DFT results

monoclinic yttrium arsenate (P21/c, no. 14)
functional: GGA-PBEsol
remark: without LO-TO splitting
maximum zone-center phonon frequency (no LO-TO splitting): 788 cm-1
lab value: YAsO4 (I41/amd): highest zone-centre phonon 896 cm⁻¹ (Raman)

tetragonal CHN (I4mm, no. 107), under 1.5 GPa pressure
functional: r2SCAN+D3(BJ)
remark: without LO-TO splitting
maximum zone-center phonon frequency (no LO-TO splitting): 3192 cm-1

tetragonal Pd5NiSi3 (I-4m2, no. 119)
functional: GGA-PBEsol
remark: without LO-TO splitting
maximum zone-center phonon frequency (no LO-TO splitting): 364 cm-1

orthorhombic Al3Fe5 (Cmmm, no. 65)
functional: r2SCAN meta-GGA
remark: doubtful: it relaxed to a cell whose proportions differ from the given one's by over 8%; without LO-TO splitting
maximum zone-center phonon frequency (no LO-TO splitting): 403 cm-1

rhombohedral strontium hexafluorotitanate (R-3m, no. 166)
functional: GGA-PBEsol
remark: without LO-TO splitting
maximum zone-center phonon frequency (no LO-TO splitting): 619 cm-1

monoclinic yttrium disulfide (C2/m, no. 12)
functional: MACE-MPA-0 (machine-learned potential)
remark: without LO-TO splitting
maximum zone-center phonon frequency (no LO-TO splitting): 508 cm-1

cubic CuW2Ta (Fm-3m, no. 225)
functional: PET-MAD-S 1.6 (machine-learned potential)
remark: without LO-TO splitting
maximum zone-center phonon frequency (no LO-TO splitting): 202 cm-1

trigonal GeBi2Sb2Se7 (P-3m1, no. 164)
functional: r2SCAN+rVV10
remark: without LO-TO splitting
maximum zone-center phonon frequency (no LO-TO splitting): 203 cm-1

hexagonal In2CN2O2 (P63/mmc, no. 194)
functional: MACE-MPA-0 (machine-learned potential)
remark: without LO-TO splitting
maximum zone-center phonon frequency (no LO-TO splitting): 2166 cm-1

cubic BiInTa6 (Pm-3, no. 200)
functional: GGA-PBEsol
remark: without LO-TO splitting
maximum zone-center phonon frequency (no LO-TO splitting): 183 cm-1

tetragonal Co4Mn3 (I4/mmm, no. 139)
functional: MEAM (force field)
remark: without LO-TO splitting
maximum zone-center phonon frequency (no LO-TO splitting): 240 cm-1

HfZrCuNiSn4 (Pmm2)
functional: MACE-MPA-0 (machine-learned potential)
remark: without LO-TO splitting
maximum zone-center phonon frequency (no LO-TO splitting): 197 cm-1

NaMg2AlSe4 (I-42m)
functional: SG4
remark: without LO-TO splitting
maximum zone-center phonon frequency (no LO-TO splitting): 364 cm-1

orthorhombic C2H6Br5SeTa (Cmc21, no. 36), under 1 GPa pressure
functional: PET-OMat-S+D3(BJ) (machine-learned potential)
remark: without LO-TO splitting
maximum zone-center phonon frequency (no LO-TO splitting): 3116 cm-1

monoclinic C2As4O4Se3 (C2/c, no. 15)
functional: rVV10
remark: without LO-TO splitting
maximum zone-center phonon frequency (no LO-TO splitting): 1428 cm-1

cubic Laves phase Ru2Pu
functional: PET-OMat-S (machine-learned potential)
remark: without LO-TO splitting
maximum zone-center phonon frequency (no LO-TO splitting): 258 cm-1